Compound, Space group, Case, Method, Remark, Result, experimental value
ScAl5N6, #115, -, MS1, -, energy of formation -1.47 eV/atom, -
MnAl5, #189, -, vdW-DF3-opt1, -, volume 14.2 Å³/atom, -
Ni2GaGe, #194, -, r²SCAN, -, density of states within about 0.2 eV of the Fermi level 0.304 states/eV per atom, -
CdZn3S3Te, #8, under uniaxial strain of +3% in the [100] direction, revPBE0, -, lowest optical phonon at the zone centre (negative if imaginary) 39.78 cm⁻¹, -
In6P3AsSb2, P3m1, -0.5% uniaxial strain along [1-100], SG4, -, lowest optical phonon at the zone centre (negative if imaginary) 19.77 cm⁻¹, -
Ni8AgAu, #10, -, SevenNet-0 (machine-learned potential), -, energy of formation 0.15 eV/atom, -
GaAlP2, #160, -, r²SCAN, -, volume 20.4 Å³/atom, -
MgCdSn2Sb4, I-4, -, HSE, -, computed smallest direct gap 0.586 eV; hole mass (harmonic mean over directions) 0.100 m_e, -
LiMgLaPd2, F222, -, r²SCAN, -, volume 20.4 Å³/atom, -
In2Al2N3Sb, #25, -, HSE, without LO-TO splitting, top optical phonon 729 cm-1, -
In2Ni2BiSb, #115, -, LAK, doubtful: it includes the strain energy of another functional's geometry, energy of mixing from InNiSb and InNiBi in the F-43m structure 2.643 meV/atom, -
NaCaAt3, #194, 1 GPa, r²SCAN, doubtful: two programs disagree under PBEsol, birefringence (extraordinary less ordinary index) -0.030, -
BeMgGeTe4, #82, -, GGA-PBEsol, -, elastic Debye temperature 198.5 K, -
Ti3In, I4/mmm, -, GGA-PBEsol, -, resistivity from phonons at 300 K (in the basal plane) 29.83 μΩ cm; resistivity from phonons at 300 K (along c) 105.2 μΩ cm; electron-phonon coupling constant λ 0.328; electrons' mean free path at 300 K 4.028 nm, -
HfScCu, #129, -, r²SCAN, -, phonon-limited resistivity at 300 K 63.1 μΩ cm, -
Cd5PbSe6, C2/m, -, PET-OMAD-S (machine-learned potential), -, energy of formation -0.48 eV/atom, -
MgSc2SiN4, #121, lattice parameters set to MgGa2SiN4 values, r2SCAN+D3(BJ)-ATM, -, static permittivity 9.6, -
skippenite (Bi2Se2Te), R-3m, -, optB86b-vdW, without LO-TO splitting, top optical phonon 165 cm-1, "highest zone-centre phonon = 159 cm⁻¹ (rhombohedral tetradymite-type, 300 K, polarised micro-Raman)"
BaSr3Ni4Si4, #107, 2 GPa, r²SCAN, -, volume 22.9 Å³/atom, -
Rh3Cu, #123, -, HSE03, doubtful, mean Fermi velocity 5.227 10⁵ m/s, -
BaMgAu2Si2, #164, -, GGA-PBEsol, -, density of states within about 0.2 eV of the Fermi level 0.414 states/eV per atom; shear modulus (Hill average) 40.86 GPa; Young's modulus (Hill average) 104.6 GPa; elastic constant C11 165.4 GPa; elastic constant C12 61.22 GPa; elastic constant C13 48.10 GPa, -
YTeBr, Pmmn, -1% biaxial strain in the (001) plane, rVV10, -, volume 34.5 Å³/atom, -
GaAlB2N4, Amm2, -, r²SCAN, -, lowest optical phonon at the zone centre (negative if imaginary) 198.6 cm⁻¹, -
BaCaAu2Ag2, P-3m1, at 2 GPa, DFT-LDA, -, computed band gap 0.00 eV, -
CaSnWO6, #149, -, r2SCAN+D3(BJ)-ATM, -, lowest optical phonon at the zone centre (negative if imaginary) 64.76 cm⁻¹; mean electronic relative permittivity 4.088; long-wavelength refractive index (mean over directions) 2.022; birefringence (extraordinary less ordinary index) -0.314, -
Ta3Mo2, #166, -, SevenNet-0 (machine-learned potential), -, elastic constant C44 33.41 GPa; Poisson's ratio (Hill average) 0.429; longitudinal speed of sound in a polycrystal 4.413 km/s; transverse speed of sound in a polycrystal 1.559 km/s; elastic Debye temperature 204.2 K, -
Rb4HgSb2, R-3m, -, DD-r2SCANH, -, computed smallest direct gap 1.893 eV, -
SnGe5C2, Cmm2, -, r²SCAN, -, energy of formation 0.58 eV/atom, -
BaLaAu2As2, #164, lattice parameters set to BaLaNi2As2 values, GGA-PBEsol, -, phonon-limited resistivity at 300 K 87.6 μΩ cm, -
TiZrS3Se, #8, -, rVV10, without LO-TO splitting, top optical phonon 320 cm-1, -
C54 titanium digermanide, -, -, DFT-LDA, doubtful: it includes the strain energy of another functional's geometry, energy of formation -0.52 eV/atom, -
Ba2BiSbO6, R-3, -, HSE06+BSE, -, refractive index at 589 nm with excitons 2.412, -